DFT results

Q: What does MACE-MPA-0+D3(BJ) (machine-learned potential) give for 1T-HfS₂ ((0001) plane strained biaxially by +3%)?
A: The atomic volume is 22.6 Å^3/atom.

Q: What does GGA-PBE give for cubic perovskite BaTiO₃?
A: The effective mass of electrons is 0.61 m_e.
As measured, BaTiO3 (P4mm) has an electron mass of 6.5 m_e (n-type).

Task: estimate the r²SCAN result for Zr₂Pb₄C₃Ge₃ (space group P3m1).
Answer: mass per unit volume 7.673 g/cm^3, mean nearest-neighbour distance 2.514 Å, a 3.571 Å, c 24.79 Å and average distance from the Zr site to the atoms in its nearest-neighbour shell 2.168 Å

Task: estimate the GGA-PBEsol result for CaMg₄Ta (space group P6̄m2).
Answer: electronic density of states near the Fermi level (within about 0.4 eV) 0.843 states/eV per atom

Q: What does GGA-PBEsol give for CoNi₃Si₈ (space group Pmmm) (uniaxial [001] strain of +3.6%)?
A: The energy difference ΔE with respect to the unstrained lattice is 9.579 meV/atom and the longitudinal stress in uniaxial tension (+) or compression (−) is 6.695 GPa.

Task: estimate the MACE-MPA-0 (machine-learned potential) result for MgGeN₂ (space group R3m).
Answer: C44 46.62 GPa, ν_VRH 0.278, polycrystalline P-wave velocity 7.093 km s⁻¹, aggregate shear-wave velocity V_S 3.933 km s⁻¹ and θ_D from the mean sound velocity 561.8 K

Q: What does rev-vdW-DF2 give for AuAlTeSe (space group P4/nmm) ((001) plane strained biaxially by -1%)?
A: The a is 3.786 Å, the c is 12.99 Å, the mass per unit volume is 7.676 g/cm^3, the mean nearest-neighbour distance is 2.618 Å, the shortest Au–neighbor distance in the first coordination shell is 2.678 Å and the longest Au bond length in the first coordination shell is 2.678 Å.

Task: estimate the rVV10 result for PbGeO₂ (space group P4/nmm).
Answer: hole eff. mass (directional harmonic avg.) 1.159 m_e, polycrystalline shear modulus in the Voigt-Reuss-Hill approximation 14.23 GPa, isotropic Young's modulus in the Voigt–Reuss–Hill (VRH) scheme 38.06 GPa, C11 80.21 GPa and C12 79.88 GPa

Q: What does r²SCAN give for MgNi₂In (space group Fm3̄m) (in the MgAg₂In lattice)?
A: The D(E_F) is 0.772 states/eV per atom and the mean Fermi speed is 4.975 10⁵ m/s.

Q: What does PET-OMat-S (machine-learned potential) give for LaCuOS (space group P4/nmm) ((110) plane strained biaxially by +1.5%)?
A: The atomic volume is 17.3 Å^3/atom.
In experiments on unstrained LaCuOS (P4/nmm), the volume is 17.00 Å³/atom (diffraction).

Q: What does optB88-vdW give for orthorhombic Na₂CrO₄ (remark: doubtful)?
A: The hole eff. mass (directional harmonic avg.) is 3.583 m_e.

Q: What does rev-vdW-DF2 give for ordered W₀.₅Mo₀.₅S₁.₅Te₀.₅ (space group P3m1)?
A: The atomic volume is 19.6 Å^3/atom.

Q: What does BKS (force field) give for α-quartz SiO₂ (space group P3₂21) (P = 3 GPa)?
A: The atomic volume is 11.9 Å^3/atom.
In the lab, SiO2 (P3221) at ambient pressure shows a volume of 12.58 Å³/atom (298 K, diffraction).

Task: estimate the GGA-PBEsol result for Cr₂VWMn₄ (space group R3̄m) ((0001) plane strained biaxially by +2.25%).
Answer: strain perpendicular to the (0001) plane -2.131 %

Q: What does rev-vdW-DF2 give for orthorhombic SrZrO₃ (space group Pnma) (uniaxial [010] strain of +1.5%)?
A: The atomic volume is 14.2 Å^3/atom.
In the lab, unstrained SrZrO3 (Pnma) shows a volume of 13.79 Å³/atom (diffraction).

Task: estimate the MACE-MPA-0 (machine-learned potential) result for CuAu-ordered Ga2SbAs (space group P-4m2) (+1.6% biaxial strain in the (110) plane).
Answer: lowest optical phonon frequency at Γ (imaginary shown as negative) 64.52 cm^-1

Q: What does MACE-MPA-0 (machine-learned potential) give for AlB2-type ErSi₂ (under uniaxial strain of +2% in the [0001] direction, other dimensions fixed)?
A: The energy difference ΔE with respect to the unstrained lattice is 3.182 meV/atom and the longitudinal stress in uniaxial tension (+) or compression (−) is 2.686 GPa.

Q: What does GGA-PBEsol give for MgTc₄O₈ (space group R3̄m)?
A: The calculated band-gap energy is 0.00 eV.

Task: estimate the PET-OMAD-S (machine-learned potential) result for RuPt₂Ni (space group P4/mmm) (under uniaxial strain of -3.6% in the [110] direction, other dimensions fixed) (remark: without LO-TO splitting).
Answer: highest Γ-point phonon frequency 246 cm^-1

Q: What does GGA-PBE give for Hg₂ZnTe₃ (space group C2) (under uniaxial strain of +1% in the [100] direction, other dimensions fixed)?
A: The mean nearest-neighbour distance is 2.714 Å, the shortest Te–neighbor distance in the first coordination shell is 2.693 Å and the longest Te bond length in the first coordination shell is 2.777 Å.

Task: estimate the r²SCAN result for LiMnC2O6 (space group R-3).
Answer: magnetic moment per atom 0.40 μ_B/atom

Q: What does vdW-DF-cx give for MgHgS2 (space group R3m) (-1.5% biaxial strain in the (0001) plane)?
A: The lowest optical phonon frequency at Γ (imaginary shown as negative) is 44.60 cm^-1.

Task: estimate the GGA-PBE result for L10 PtZn ((001) plane strained biaxially by -2%).
Answer: a 2.819 Å, c 3.632 Å, mass per unit volume 14.98 g/cm^3, mean nearest-neighbour distance 2.697 Å, shortest Pt–neighbor distance in the first coordination shell 2.697 Å and longest Pt bond length in the first coordination shell 2.819 Å
Measurements on unstrained PtZn (P4/mmm) find a = 2.864, c = 3.51 Å (diffraction).

Task: estimate the LAK result for ordered Ge₀.₅Si₀.₅O₂ (space group P6̄m2) (P = 4 GPa) (remark: doubtful).
Answer: hole eff. mass (directional harmonic avg.) 2.475 m_e